SrAg2Sn2 (I4/mmm): theory against experiment

Volume
- calculated, DFT-PBEsol: 24.86 Å³/atom
- calculated, DFT (r2SCAN): 25.67 Å³/atom
- calculated, TM: 24.82 Å³/atom
- calculated, rev-vdW-DF2: 26.6 Å³/atom
- calculated, DFT-PBE: 26.37 Å³/atom
- calculated, PET-OMAD-S (machine-learned potential): 24.79 Å³/atom
- calculated, DFT (LDA): 23.87 Å³/atom
- calculated, revPBE: 27.43 Å³/atom
- calculated, vdW-DF2: 29.56 Å³/atom
- calculated, r²SCAN+rVV10: 25.2 Å³/atom
- calculated, r²SCAN+SOC: 25.64 Å³/atom
- expt.: 25.58 Å³/atom (diffraction)

Lattice constant a
- calculated, DFT-PBEsol: 4.654 Å
- calculated, DFT (LDA): 4.604 Å
- calculated, DFT (r2SCAN): 4.712 Å
- expt.: 4.67 Å (single crystal, single-crystal X-ray diffraction)

Lattice constant c
- calculated, DFT (r2SCAN): 11.56 Å
- calculated, DFT (LDA): 11.26 Å
- calculated, DFT-PBEsol: 11.47 Å
- expt.: 11.73 Å (diffraction)